{"formula": "K2H2S", "sg": "C2/c", "xc": "r²SCAN", "heat of formation [eV per atom]": -0.77}
{"formula": "TaRu2Si", "sg": "P4/mmm", "xc": "LDA", "elastic constant C13 [GPa]": 231.5, "elastic constant C33 [GPa]": 412.3, "elastic constant C44 [GPa]": 119.2, "Poisson's ratio (Hill)": 0.326, "vL (polycrystal) [km/s]": 5.962, "transverse sound velocity vt of the polycrystalline aggregate [km/s]": 3.027}
{"formula": "SrAu₂Zn", "sg": "R-3m", "xc": "r2SCAN+D3(BJ)-ATM", "average DOS within approximately ±0.2 eV of the Fermi level [states/eV per atom]": 0.364, "Fermi-surface average of vF [10⁵ m/s]": 8.545}
{"formula": "Be₂PN₃", "sg": "Cmc2₁", "xc": "r²SCAN", "directional harmonic mean hole mass ⟨1/mh*⟩⁻¹ [m_0]": 0.963, "VRH shear modulus G [GPa]": 194.2, "aggregate Young's modulus Y (VRH) [GPa]": 454.9, "ω_max(Γ) of the simulation cell [cm-1]": 1024, "Poisson's ratio (Hill)": 0.171, "vL (polycrystal) [km/s]": 12.32}
{"formula": "Ti2W2CN", "sg": "Imm2", "xc": "PBEsol", "ρ(300 K) [μΩ cm]": 42.3}
{"formula": "Pb₂SnCdSe₄", "sg": "Pm", "case": "on the lattice of Pb2SnZnSe4", "xc": "PBEsol", "remark": "without LO-TO splitting", "highest optical phonon frequency at Γ [cm-1]": 191}
{"formula": "Ba₂NF", "sg": "R-3m", "xc": "r2SCAN+D4", "remark": "without LO-TO splitting", "highest optical phonon frequency at Γ [cm-1]": 393}
{"formula": "TiRhNiAl", "sg": "F-43m", "xc": "MACE-MPA-0 (machine-learned potential)", "remark": "without LO-TO splitting", "highest optical phonon frequency at Γ [cm-1]": 280}
{"formula": "ZrVPb", "sg": "I4/mmm", "xc": "SOGGA11", "average DOS within approximately ±0.2 eV of the Fermi level [states/eV per atom]": 0.742}
{"formula": "Sn₄ZrS₉Te", "sg": "P3m1", "xc": "LDA", "remark": "doubtful: it includes the strain energy of another functional's geometry", "heat of formation [eV per atom]": -0.69}
{"formula": "Sn₃SeS₅", "sg": "R3", "case": "-2.25% uniaxial strain along [11-20]", "xc": "r2SCAN+D3(BJ)", "E_strain [meV per atom]": 4.591, "uniaxial stress (tension positive) [GPa]": -2.788}
{"formula": "LaNiCu₂", "sg": "R3m", "xc": "PBEsol", "elastic constant C13 [GPa]": 55.05, "elastic constant C33 [GPa]": 139.0, "elastic constant C44 [GPa]": 18.75, "Poisson's ratio (Hill)": 0.347, "vL (polycrystal) [km/s]": 4.144, "transverse sound velocity vt of the polycrystalline aggregate [km/s]": 2.007}
{"formula": "In₂CO", "sg": "I-42d", "xc": "HSE06", "calculated min. direct gap [eV]": 0.800}
{"formula": "TiAu₂", "sg": "I4/mmm", "xc": "SCAN+rVV10", "heat of formation [eV per atom]": -0.66}
{"formula": "LaRhPoO6", "sg": "P312", "xc": "r²SCAN", "CBM effective mass [m_0]": 1.47}
{"formula": "Cd₂Hg₂SeTe₃", "sg": "P3m1", "xc": "PBEsol", "remark": "doubtful", "mean phonon thermal conductivity κph at a temperature of 300 K [W/(m·K)]": 1.339, "lattice thermal conductivity in the c direction at room temperature [W/(m·K)]": 1.247, "average κL at room temperature (isotopically pure) [W/(m·K)]": 1.347}
{"formula": "TiSeTe", "sg": "P63mc", "xc": "r2SCAN+rVV10", "heat of formation [eV per atom]": -1.07}
{"formula": "Ta₄GeSi₇", "sg": "Pmm2", "xc": "SCAN", "calculated bandgap [eV]": 0.00}
{"formula": "CaIn₂SnO₆", "sg": "R3", "case": "-0.75% biaxial strain in the (10-10) plane", "xc": "r²SCAN", "c-axis lattice parameter [Å]": 14.63, "density ρ [g/cm3]": 6.231, "mean distance to the closest neighbouring atom [Å]": 2.105, "minimum distance from In to its nearest neighbors [Å]": 2.101, "maximum first-shell In–neighbour separation r_max [Å]": 2.290, "εzz (z normal to the (10-10) plane) [%]": 0.684}
{"formula": "SnSe₂", "sg": "Fd-3m", "xc": "rVV10", "volume [Å3/atom]": 28.2, "observed": "SnSe2 (P-3m1): volume = 25.73 Å³/atom (diffraction)"}
{"formula": "Ni₅InP", "sg": "P4/mmm", "xc": "PBEsol", "remark": "without LO-TO splitting", "highest optical phonon frequency at Γ [cm-1]": 395}
{"formula": "Zr₂Mo₃Ir", "sg": "R-3m", "xc": "HISS", "volume [Å3/atom]": 17.5}
{"formula": "Ge2TiNbO6", "sg": "R3", "xc": "PBEsol", "average DOS within approximately ±0.2 eV of the Fermi level [states/eV per atom]": 0.464}
{"formula": "In₅As₄Sb", "sg": "I-4m2", "xc": "LDA", "remark": "doubtful: it includes the strain energy of another functional's geometry", "heat of formation [eV per atom]": -0.16}
{"formula": "Rh₂ZnGe", "sg": "P4/mmm", "xc": "HSE06", "volume [Å3/atom]": 13.5}
{"formula": "Zr₂TaSn", "sg": "Cmcm", "xc": "HSE06", "remark": "without LO-TO splitting", "highest optical phonon frequency at Γ [cm-1]": 233}
{"formula": "YAlO2S", "sg": "P4mm", "xc": "PBEsol", "static dielectric constant ε0": 10.7}
{"formula": "MgGa2GeN4", "sg": "I-4", "xc": "AM05", "volume [Å3/atom]": 11.7}
{"formula": "CaScSe₂", "sg": "P4/mmm", "xc": "MACE-MPA-0 (machine-learned potential)", "remark": "without LO-TO splitting", "highest optical phonon frequency at Γ [cm-1]": 223}
{"formula": "CdZn₂S₂Se", "sg": "C222", "case": "+1% biaxial strain in the (001) plane", "xc": "HSE06", "lowest zone-centre optic mode frequency (negative when imaginary) [cm-1]": 35.20}
{"formula": "Ti₂Ga₃B", "sg": "Imm2", "xc": "AM05", "average DOS within approximately ±0.4 eV of the Fermi level [states/eV per atom]": 0.330}
{"formula": "Sc₂PBi", "sg": "P6₃/mmc", "case": "at 0.5 GPa", "xc": "HSE06", "average DOS within approximately ±0.2 eV of the Fermi level [states/eV per atom]": 0.267}